Calculated properties

When rhombohedral Mo₂N₆WZr₃ [R3, rhombohedral] is calculated with PBEsol, the lattice constant a is 5.100 Å and the lattice constant c is 17.38 Å.
When AgCuIn4 [I422] is calculated with PBE, the lattice constant a is 6.844 Å, the lattice constant c is 5.566 Å, the density is 8.033 g/cm³, the mean distance to the nearest neighbour is 2.881 Å and the shortest distance between two atoms is 2.783 Å.
We ran PBE on a Sb atom occupying a Ge lattice site (SbGe) in monoclinic ordered Ge₀.₂₅Si₀.₇₅ [C2, monoclinic] (25% Sb-doped) and found that its lattice constant a is 9.557 Å, its lattice constant b is 6.806 Å, its lattice constant c is 6.799 Å, its mean distance from the doped site to its 4 nearest neighbours is 2.648 Å and its change in volume per atom is 2.811 %.
When monoclinic AsB₃GaN₃ [Cm, monoclinic] is calculated with PBE+D3(BJ), the lattice constant a is 14.01 Å, the lattice constant b is 2.843 Å, the lattice constant c is 5.088 Å, the density is 3.788 g/cm³, the mean distance to the nearest neighbour is 1.567 Å and the β of the conventional cell is 108.6 °.
When tetragonal Ba₂CuHgS₄ [P4/mmm, tetragonal] is calculated with r2SCAN, the lattice constant a is 4.588 Å and the lattice constant c is 11.14 Å.
We ran PBE+D3(BJ) on trigonal Pt₂S₆Sn [P3̄m1, trigonal] and found that its lattice constant a is 3.605 Å and its lattice constant c is 15.32 Å.
We ran PBEsol on monoclinic ordered Ge₀.₂Si₀.₈ [Cm, monoclinic] and found that its lattice constant a is 6.722 Å, its lattice constant b is 3.879 Å and its lattice constant c is 15.99 Å.
When monoclinic Al₃As₂GaP₂ [Pm, monoclinic] is calculated with r2SCAN, the lattice constant a is 6.819 Å, the lattice constant b is 3.938 Å and the lattice constant c is 6.820 Å.
We ran PBE+D3(BJ) on Sb substituting for Se in ScVSe2Te2 [P-6m2] (1 in 8) and found that its lattice constant a is 3.492 Å, its lattice constant c is 13.41 Å, its mean distance from the doped site to its 3 nearest neighbours is 2.733 Å and its change in volume per atom is 2.030 %.
When an Al atom occupying a Zn lattice site (AlZn) in trigonal Mg₂O₃Zn [P3̄m1, trigonal] (12.5% Al-doped) is calculated with LDA, the lattice constant a is 2.964 Å, the lattice constant c is 14.50 Å, the mean distance from the doped site to its 6 nearest neighbours is 1.955 Å and the change in volume per atom is 0.641 %.
When trigonal AsGaInSb [P3m1, trigonal] is calculated with PBEsol, the lattice constant a is 4.293 Å and the lattice constant c is 7.150 Å.
When a Ti atom occupying a Sb lattice site (TiSb) (site 3 of 3) in monoclinic BiSb₃SeTe₅ [Cm, monoclinic] (sublattice concentration 1/9) is calculated with r²SCAN+D3(BJ), the lattice constant a is 7.356 Å, the lattice constant b is 4.243 Å, the lattice constant c is 20.57 Å, the mean distance from the doped site to its 6 nearest neighbours is 2.871 Å and the change in volume per atom is -1.357 %.
When A15 Ta3Ge [Pm-3n] is calculated with PBE, the lattice constant a is 5.177 Å, the density is 14.73 g/cm³, the mean distance to the nearest neighbour is 2.665 Å and the mean distance from Ge to its 12 nearest neighbours is 2.894 Å. Experimentally, Ta3Ge (Fe3P type, I-4) has a density of 14.83 g/cm³ (X-ray density, X-ray powder diffraction).
When a P atom occupying a Se lattice site (PSe) (site 1 of 3) in triclinic HfS₇Se₃Sn₄ [P1, triclinic] (sublattice concentration 1/6) is calculated with PBE+D3(BJ), the lattice constant a is 3.688 Å, the lattice constant b is 8.657 Å, the lattice constant c is 11.47 Å, the mean distance from the doped site to its 3 nearest neighbours is 2.611 Å and the change in volume per atom is -1.641 %.
We ran PBEsol on trigonal Al₃Pt₂ [P3̄m1, trigonal] (with -0.8% equibiaxial strain applied parallel to (0001)) and found that its lattice constant a is 4.174 Å and its lattice constant c is 5.209 Å. When unstrained Al3Pt2 (Ni2Al3 type, P-3m1) is measured, a = 4.207, c = 5.173 Å (powder XRD with LaB6 standard).
We ran PBEsol on WMo2 [Fmmm] and found that its lattice constant a is 3.138 Å, its lattice constant b is 4.439 Å, its lattice constant c is 13.30 Å, its density is 13.47 g/cm³, its mean distance to the nearest neighbour is 2.711 Å and its shortest distance between two atoms is 2.707 Å.
We ran PBE on tetragonal InN₃Sc₂ [I4/mmm, tetragonal] and found that its lattice constant a is 3.232 Å, its lattice constant c is 13.82 Å, its density is 5.676 g/cm³, its mean distance to the nearest neighbour is 2.233 Å and its mean distance from In to its 6 nearest neighbours is 2.316 Å.
When a P atom occupying a S lattice site (PS) in hexagonal ordered MoS₀.₅Se₁.₅ [P6̄m2, hexagonal] (sublattice concentration 1/6) is calculated with PBE+D3(BJ), the lattice constant a is 3.253 Å, the lattice constant c is 24.77 Å, the mean distance from the doped site to its 3 nearest neighbours is 2.440 Å and the change in volume per atom is -0.898 %.
We ran PBEsol on Cu substituting for Mg (site 3 of 3) in LiMg7 [P-6m2] (under +0.5% of biaxial strain in the (0001) plane, 1 in 21) and found that its lattice constant a is 6.373 Å, its lattice constant c is 4.942 Å, its mean distance from the doped site to its 12 nearest neighbours is 3.055 Å and its change in volume per atom is -2.169 %.
When a Zn atom occupying an Al lattice site (ZnAl) (site 3 of 3) in rhombohedral Al₃As₄B [R3m, rhombohedral] (sublattice concentration 1/12) is calculated with r2SCAN, the lattice constant a is 3.848 Å, the lattice constant c is 38.53 Å, the mean distance from the doped site to its 4 nearest neighbours is 2.411 Å and the change in volume per atom is -0.434 %.
We ran PBE on cubic AlCoCr₂ [F4̄3m, cubic] (remark: doubtful) and found that its lattice constant a is 5.729 Å, its density is 6.710 g/cm³, its mean distance to the nearest neighbour is 2.481 Å and its shortest distance between two atoms is 2.481 Å. In the lab, it shows a = 5.784 Å (room-temperature XRD).
When K2PdCl4 [P4/mmm] is calculated with r2SCAN, the lattice constant a is 7.062 Å and the lattice constant c is 4.080 Å. In the lab, it shows a = 7.04, c = 4.1 Å (tetragonal).
We ran LDA on SnF2 [P212121] (remark: doubtful) and found that its lattice constant a is 4.501 Å. Experimentally, SnF2 (P212121) has a = 4.989, b = 5.139, c = 8.478 Å (diffraction, on the paper's own axes).
We ran r²SCAN+D3(BJ) on hexagonal mercury monoxide [P3₁21, trigonal] and found that its lattice constant a is 3.585 Å and its lattice constant c is 8.745 Å. Experiment gives it a = 3.577, c = 8.681 Å (trigonal).
When Sb substituting for Bi in GeBi2Te4 [R-3m] (1 in 8) is calculated with rev-vdW-DF2, the lattice constant a is 4.351 Å, the lattice constant c is 41.41 Å, the mean distance from the doped site to its 6 nearest neighbours is 3.125 Å and the change in volume per atom is -0.546 %.
When Zn substituting for Cu in CuBiSCl2 [Cmcm] (16.7% Zn) is calculated with r²SCAN+D3(BJ), the lattice constant a is 4.175 Å, the lattice constant b is 12.28 Å, the lattice constant c is 8.507 Å, the mean distance from the doped site to its 2 nearest neighbours is 2.354 Å and the change in volume per atom is 2.275 %.
We ran PBE on a Ta atom occupying a Nb lattice site (TaNb) in δ′-niobium(III) nitride [P6₃/mmc, hexagonal] (sublattice concentration 1/18) and found that its lattice constant a is 2.982 Å, its lattice constant c is 5.567 Å, its mean distance from the doped site to its 6 nearest neighbours is 2.200 Å and its change in volume per atom is 0.013 %.
When As substituting for Sn in NbSnS2 [P63/mmc] (1 in 8) is calculated with PBE, the lattice constant a is 3.344 Å, the lattice constant c is 17.50 Å, the mean distance from the doped site to its 2 nearest neighbours is 2.707 Å and the change in volume per atom is -0.457 %.
We ran r²SCAN+D3(BJ) on matlockite-type bismuth(III) oxyiodide and found that its lattice constant a is 3.994 Å, its lattice constant c is 9.249 Å, its density is 7.919 g/cm³, its mean distance to the nearest neighbour is 2.685 Å and its mean spacing of the layers is 9.249 Å. Measurements on it find a = 3.994, c = 9.149 Å (PbFCl type, 298 K) and a density of 7.92 g/cm³.
We ran PBE on a Sc atom occupying a Hf lattice site (ScHf) in MoSi2-type CuHf₂ [I4/mmm, tetragonal] (sublattice concentration 1/18) and found that its lattice constant a is 3.177 Å, its lattice constant c is 11.18 Å, its mean distance from the doped site to its 12 nearest neighbours is 3.045 Å and its change in volume per atom is 0.041 %.
We ran PBEsol on thortveitite (Sc2Si2O7) [C2/m] and found that its lattice constant a is 6.482 Å, its lattice constant b is 8.489 Å and its lattice constant c is 4.697 Å. Experiment gives Sc2Si2O7 (C2/m) a = 6.503, b = 8.498, c = 4.682 Å (structure refinement, on the paper's own axes).
We ran PBEsol on a Ge atom occupying a Ga lattice site (GeGa) (site 4 of 5) in tetragonal ordered GaP₀.₅Sb₀.₅ [P4̄m2, tetragonal] (6.25% Ge-doped) and found that its lattice constant a is 4.115 Å, its lattice constant c is 22.80 Å, its mean distance from the doped site to its 4 nearest neighbours is 2.408 Å and its change in volume per atom is 0.262 %.